Calculated properties

crystal, space group, experiment, theory, remark, maximum zone-center phonon frequency (no LO-TO splitting) [cm^-1]
PbF₂, Fm3̄m, "highest zone-centre phonon 257 cm⁻¹ (300 K, Raman scattering)", "PET-OMat, harmonic, on a structure that the potential relaxed and DFT didn't", without LO-TO splitting, 237
Be, P6₃/mmc, -, "PBEsol, harmonic, on the crystal relaxed again in that", without LO-TO splitting, 698
bismuthinite (Bi₂S₃), Pnma, -, B3LYP, without LO-TO splitting, 307
EuKGeS₄, P2₁, -, "PET-OMat, harmonic, on a structure that the potential relaxed and DFT didn't", without LO-TO splitting, 383
α-IrNa₂O₃, -, -, r²SCAN+rVV10, without LO-TO splitting, 577
AlTi₂C MAX phase, P6₃/mmc, -, revPBE, without LO-TO splitting, 632
tetragonal CuKF₃, I4/mcm, -, BEEF-vdW, without LO-TO splitting, 444
Ti₃Na₂O₇, P2₁/m, -, MS2, without LO-TO splitting, 905
cubic SrF₂, Fm3̄m, "highest zone-centre phonon 383 cm⁻¹ (fluorite, 300 K)", r²SCAN-L, without LO-TO splitting, 289
anatase TiO₂, -, "highest zone-centre phonon 639 cm⁻¹ (anatase, powder, Raman)", r²SCAN, without LO-TO splitting, 631
cubic SrTiO3, Pm-3m, "highest zone-centre phonon 546 cm⁻¹ (cubic perovskite, earlier experimental reports)", MS2, without LO-TO splitting, 538
rock-salt CaSe, Fm-3m, "highest zone-centre phonon 168 cm⁻¹ (single crystal, infrared reflection)", HSE, without LO-TO splitting, 177
rock salt SnTe, -, "zone-centre TO phonon 3.2 meV (rock salt, 4 K)", vdW-DF-cx, without LO-TO splitting, 32
SbSeI, Pnma, "SbSeI (Pnma): highest zone-centre phonon 207 cm⁻¹ (film, Raman)", r²SCAN-L, without LO-TO splitting, 215
rock salt BaO, -, highest zone-centre phonon 146 cm⁻¹ (infrared TO mode), RPBE, without LO-TO splitting, 48
β-MnS, -, "MnS (rock salt, Fm-3m): highest zone-centre phonon 185 cm⁻¹ (infrared reflectance)", vdW-DF3-opt2, without LO-TO splitting, 299
monoclinic Ga₂S₃, -, "highest zone-centre phonon 411 cm⁻¹ (powder, infrared spectroscopy)", HSEsol, without LO-TO splitting, 415
rock salt NbC, -, "zone-centre TO phonon 17 THz, or 567 cm⁻¹ (zone-centre optical mode, TO and LO not distinguished)", GGA-PBEsol, without LO-TO splitting, 541
rock-salt SrSe, Fm-3m, zone-centre TO phonon 141 cm⁻¹, optB88-vdW, without LO-TO splitting, 136
Fe₁₂BaO₁₉, P6₃/mmc, "Fe12BaO19 (M-type hexaferrite (magnetoplumbite), P63/mmc): highest zone-centre phonon 720 cm⁻¹ (film, Raman scattering)", PBE+U, without LO-TO splitting, 665
inverse spinel Fe₂NiO₄, Imma, "Fe2NiO4 (alloy, Fd-3m): highest zone-centre phonon 705 cm⁻¹ (295 K, polarized Raman)", PBE+U, without LO-TO splitting, 654
AlTa₄C₃ MAX phase, -, "highest zone-centre phonon 685 cm⁻¹ (α, highest Raman-active mode, E1g, Raman spectroscopy)", revTPSS, without LO-TO splitting, 691
CdO, Fm-3m, "highest zone-centre phonon 262 cm⁻¹ (rocksalt, infrared measurements)", GGA-PBEsol, without LO-TO splitting, 253
Aurivillius-phase Nb₂Bi₂SrO₉, Cmc2₁, -, r²SCAN+D3, without LO-TO splitting, 894
α-Na₃PS₄, -, "highest zone-centre phonon 570 cm⁻¹ (powder, 100 K, Raman)", PBE0, without LO-TO splitting, 578
ZnWO4, P2/c, highest zone-centre phonon 906.9 cm⁻¹ (Raman scattering), optB88-vdW, without LO-TO splitting, 871
Pb₂KCl₅, P2₁/c, -, HSE06+D3, it relaxed far from the starting structure; without LO-TO splitting, 224
Y-123 (Cu₃YBa₂O₇), -, -, vdW-DF3-opt2, without LO-TO splitting, 576
calcite-type FeBO₃, -, -, HSEsol, without LO-TO splitting, 1261
hausmannite (Mn₃O₄), -, "highest zone-centre phonon 660 cm⁻¹ (tetragonal spinel, single crystal, 300 K, Raman scattering)", GGA-PBE, without LO-TO splitting, 584
cubic perovskite MgKF₃, -, "highest zone-centre phonon 498 cm⁻¹ (cubic perovskite, highest of three infrared-active f1u modes, infrared absorption)", GGA-PBEsol, without LO-TO splitting, 461
NaNO₂, Imm2, "highest zone-centre phonon 1327 cm⁻¹ (powder, Raman)", HSE, without LO-TO splitting, 1428